| compound | space group | case | method | remark | result | observed |
|---|---|---|---|---|---|---|
| Y3Ga2Ge2 | C2/m | - | r²SCAN+D3(BJ) | - | volume 21.8 Å³ per atom | - |
| MnPt2Ni5 | Pmmm, no. 47 | - | BEEF-vdW | - | density of states within about 0.4 eV of the Fermi level 1.323 states/eV per atom; spin polarisation near the Fermi level -27.63 %; largest spin moment on one atom 3.303 μB | - |
| VFe4AlSi2 | R-3m, no. 166 | (11-20) face, 9.8 Å thick | DFT-PBEsol | - | work function 4.91 eV | - |
| SnGeSiO6 | P312, no. 149 | - | DFT-PBEsol | - | shear modulus (Hill average) 132.3 GPa; Young's modulus (Hill average) 333.7 GPa; elastic constant C11 441.0 GPa; elastic constant C12 165.2 GPa; elastic constant C13 141.1 GPa | - |
| Zn2OSe | I-42d | (110) surface, 5.4 Å film | DFT-r2SCAN | - | surface energy 0.58 J/m² | - |
| GeS2 | P4_2/nmc, no. 137 | - | vdW-DF | - | volume 24.6 Å³ per atom | GeS2 (I-42d): volume 22.88 Å³/atom (diffraction) |
| Mn2Fe4Ni | R-3m, no. 166 | - | MACE-MPA-0 (machine-learned potential) | - | lowest optical phonon at the zone centre (negative if imaginary) 58.54 cm⁻¹ | - |
| FeCuO3 | R-3, no. 148 | neutral oxygen-site vacancy, 40-atom host supercell | DFT-r2SCAN | not the ground state | net spin moment of the cell 26 μB; largest spin moment on one atom 2.969 μB | - |
| Ti10VSb5 | C2 | neutral Sb vacancy (next to 10 Ti), 32-atom cell | MS-PBEl | - | density of states within about 0.4 eV of the Fermi level 0.983 states/eV per atom | - |
| CrFeRh4Ga2 | P4/mmm, no. 123 | iridium on the rhodium site, 1-in-16 replacement | MACE-MPA-0 (machine-learned potential) | - | substitution energy 0.33 eV | - |
| ordered Y3Sc0.5Ga0.5N4 | R-3m, no. 166 | neutral native yttrium interstitial, 48-atom host supercell | r²SCAN+rVV10 | - | calculated widest gap near the Fermi level 0.680 eV; calculated gap between filled and empty levels 0.000 eV | - |
| CrIr3 | P6_3/mmc, no. 194 | neutral antisite iridium on the chromium sublattice, 24-atom host supercell | DFT-r2SCAN | - | density of states within about 0.4 eV of the Fermi level 0.803 states/eV per atom; spin polarisation near the Fermi level 34.11 %; net spin moment of the cell 6.002 μB; largest spin moment on one atom 2.225 μB | - |
| Hf2CrMn3 | R-3m, no. 166 | iron on the manganese site, 1-in-12 replacement | DFT-PBEsol | - | substitution energy -0.10 eV | - |
| Sr2YSbO6 | R-3 | - | HLE16 | - | mean electron effective mass 0.64 electron masses | - |
| Ti3Cr2N5 | Immm | - | PET-OMat-S (machine-learned potential) | - | lowest optical phonon at the zone centre (negative if imaginary) 110.6 cm⁻¹ | - |
| CuAl2-type AgIn2 | - | yttrium on the indium site, 1-in-16 replacement | DFT-PBEsol | - | substitution energy -1.18 eV | - |
| ZnN6 | C2, no. 5 | - | SevenNet-0 (machine-learned potential) | - | shear modulus (Hill average) 6.57 GPa; Young's modulus (Hill average) 17.67 GPa; Poisson's ratio (Hill average) 0.345 | - |
| CaFeCoC2 | I-4m2, no. 119 | - | optPBE-vdW | - | density of states within about 0.2 eV of the Fermi level 0.428 states/eV per atom | - |
| Zr4TiN5 | R-3m | - | PET-OMat-S (machine-learned potential) | - | shear modulus (Hill average) 135.1 GPa; Young's modulus (Hill average) 341.3 GPa; elastic constant C11 405.1 GPa; elastic constant C12 142.2 GPa; elastic constant C13 167.9 GPa; elastic constant C33 393.7 GPa | - |
| CaCu8As4 | I4/m, no. 87 | neutral native copper interstitial, 26-atom supercell, referenced to the pure elements | r²SCAN+SOC | doubtful: it includes the strain energy of another functional's geometry | formation energy 0.96 eV | - |
| Mg5Ta3N8 | R-3m, no. 166 | neutral tantalum-site vacancy, 32-atom host supercell | DFT-r2SCAN | - | density of states within about 0.4 eV of the Fermi level 0.285 states/eV per atom | - |
| ZrTi2Co3Cu6 | Fmmm, no. 69 | - | EAM (force field) | doubtful: it relaxed to a cell whose proportions differ from the given one's by over 8% | volume 13.1 Å³ per atom | - |
| KBiS2 | P-3m1, no. 164 | (10-10) face, 14.0 Å thick | DFT-r2SCAN | - | calculated band gap 1.86 eV | bulk KBiS2 (R-3m): band gap 1.55 eV (powder, diffuse reflectance) |
| ScBi3S6 | P2_1/m, no. 11 | (001) face, 11.0 Å thick | HSEsol+SOC | - | electron affinity 3.79 eV | - |
| CaHf3N4 | P6_3/mmc, no. 194 | - | SevenNet-l3i5 (machine-learned potential) | - | elastic constant C44 85.56 GPa; Poisson's ratio (Hill average) 0.294 | - |
| RbSr2TaO5 | Immm, no. 71 | - | DFT-r2SCAN | - | volume 16.1 Å³ per atom | - |
| Rh3PtGa2 | P2/m | - | DFT-HSE06 | - | density of states within about 0.4 eV of the Fermi level 0.488 states/eV per atom | - |
| LuPdAl | P-62m, no. 189 | (10-10) face, 18.6 Å thick | r²SCAN+rVV10 | - | surface energy 1.90 J/m² | - |
| trirutile Ta2VO6 | - | fluorine on the oxygen site (site 2 of 2), 1-in-24 replacement | r²SCAN+D3(BJ) | not the ground state | net spin moment of the cell 11 μB; largest spin moment on one atom 2.223 μB | - |
| Co3NiCu2 | P-6m2, no. 187 | (11-20) face, 3.7 Å thick | DFT-PBEsol | - | net magnetic moment 0.99 μB per atom | - |
| ScTa2VRu4 | P4/mmm, no. 123 | - | rMS-RPBEl | - | calculated band gap 0.00 eV | - |
| Li4BaBi2 | R-3m, no. 166 | (10-10) face, 5.6 Å thick | DFT (LDA) | doubtful: the cells may differ in a second way, such as a distortion that only some of them made, so their differences needn't come from the stated change | ionization potential 3.28 eV | - |